Computed values

HfTi4S3Se7 (P3m1), P substituting for S (site 3 of 3), 16.7% P by r2SCAN+D3(BJ) → density of states N(E) averaged over approximately EF ± 0.4 eV 0.244 states/eV per atom
Zn5S4Se (R3m), (11-20) surface, 5.8 Å film by PBE → ionization potential 5.96 eV
ScHfCo2In (Cmmm) by LDA → crystallographic density Dx 9.701 g cm⁻³, average nearest-neighbour interatomic distance 2.560 Å, lattice constant a 9.663 Å, cell parameter along the b axis 9.981 Å, c-axis lattice parameter 3.238 Å, mean separation ⟨d⟩ between hafnium and its 6 closest neighbors 2.598 Å
monoclinic InSe (C2/m) by PET-MAD-S 1.6+D3(BJ) (machine-learned potential) (remark: doubtful: it relaxed to a cell whose proportions differ from the given one's by over 8%) → cell volume per atom 26.9 Å^3/atom
LuNi2Si2 (I4/mmm), under -1% of biaxial strain in the (001) plane by PBEsol → density of states N(E) averaged over approximately EF ± 0.4 eV 0.620 states/eV per atom
ordered Mg0.4Zn0.6O (R3m) by rigid-ion Morse (force field) → c44 29.89 GPa, Poisson's ratio (Voigt–Reuss–Hill average) 0.385
chalcopyrite CGSe, (110) face, 3.9 Å film by PBE → CBM depth below vacuum 3.51 eV [lab value: CuGaSe2 (I-42d): electron affinity = 4 eV]
Al6As4SbP (C222) by PBEsol → formation enthalpy -0.38 eV per atom
NaHg2SI (P4/mmm) by PBE → bulk modulus K 22 GPa
ordered Sn0.5Ge0.5Se (P21/m), sheet, 2 layers by rev-vdW-DF2 → average nearest-neighbour interatomic distance 2.629 Å, thickness d from the bottommost to the topmost atom 8.418 Å, average layer spacing d_avg 5.760 Å
TiCuAl2 (Imm2) by EAM (force field) (remark: doubtful: it relaxed to a cell whose proportions differ from the given one's by over 8%; without LO-TO splitting) → top zone-centre optical mode 323 cm⁻¹
AlBN2 (Pmc21), (010) face, 5.0 Å film by HSE06@PBE → theoretical band gap 3.14 eV
beta-trigermanium tetranitride, neutral V_N center (site 2 of 2), 28-atom cell by LDA (remark: doubtful) → total spin magnetic moment of the cell 0.444 μB, largest single-site spin moment (m_max) 0.053 μB
scheelite lanthanum orthoniobate by PBE → cell volume per atom 14.5 Å^3/atom [lab value: LaNbO4 (C2/c): volume = 13.85 Å³/atom (diffraction)]
bcc elemental potassium, (111) face, 12.0 Å film by PBEsol → average nearest-neighbour interatomic distance 4.387 Å, z_max − z_min of the slab's atomic positions 10.32 Å, shortest interatomic distance 4.384 Å
magnesium difluoride, (100) film, about 9 Å thick by HSE06@PBE → theoretical min. direct gap 8.712 eV
Hf3SnSe2S6 (C2/m), sheet, 2 layers by r2SCAN+rVV10 → ionization potential 6.57 eV
TiNbS4 (Cmmm), N_S center (next to 2 Nb and 1 Ti), 1 in 16 by PET-OMat-S (machine-learned potential) → substitution energy 0.71 eV
Cs3Rb3Cl3IBr2 (Cmm2) by PBEsol → cell volume per atom 35.0 Å^3/atom
CsRbSnI6 (F-43m) by PET-OMat-S (machine-learned potential) (remark: doubtful: the cell and its end members may not have kept one structure) → alloy formation enthalpy from the Fm-3m parent compounds Cs2SnI6 and Rb2SnI6 0.492 meV atom⁻¹
Ti2TaAlC2 (P63mc) by MACE-MPA-0 (machine-learned potential) → bulk modulus K 183 GPa
Sr3ZrTiRuO9 (P3m1) by PBEsol → cell volume per atom 12.5 Å^3/atom
bcc Fe (Im-3m), (110) surface, 7.9 Å film by PBEsol → magnetic moment 2.32 μB per atom
CuAl3 (P4/mmm), Sn_Al center (next to 12 Al), 1 in 24 by r2SCAN → density of states N(E) averaged over approximately EF ± 0.4 eV 0.316 states/eV per atom
MoSiO4 (Cmmm), (100) face, 12.7 Å film by PBEsol → average nearest-neighbour interatomic distance 1.816 Å, z_max − z_min of the slab's atomic positions 12.27 Å, shortest interatomic distance 1.665 Å
Al3P2As (P3m1), (11-20) face, 3.9 Å film by HSE06 → ionization potential 6.39 eV
SnGe4SeTe4 (Cm), P_Te center (site 1 of 4), 1 in 12 by MACE-MPA-0 (machine-learned potential) → substitution energy 0.74 eV
TaW3Si8 (Fmmm), neutral V_W center (site 1 of 2), 24-atom cell by PBE → density of states N(E) averaged over approximately EF ± 0.4 eV 0.304 states/eV per atom
ordered Hf0.5Zr0.5C (R-3m), (11-20) face, 6.6 Å film by PBEsol → work function 3.24 eV
AgCuAl3 (P3m1) by PBEsol → lattice constant a 4.216 Å, c-axis lattice parameter 5.191 Å, crystallographic density Dx 5.245 g cm⁻³, average nearest-neighbour interatomic distance 2.505 Å, shortest interatomic distance 2.466 Å
chalcopyrite silver indium ditelluride, (110) face, 4.5 Å film by HSE06@PBE → theoretical min. direct gap 2.370 eV [lab value: bulk AgInTe2 (I-42d): smallest direct gap = 1.12 eV (300 K, absorption)]
tetragonal chromium monoboride, (110) face, 4.1 Å film by r2SCAN → density of states N(E) averaged over approximately EF ± 0.4 eV 0.631 states/eV per atom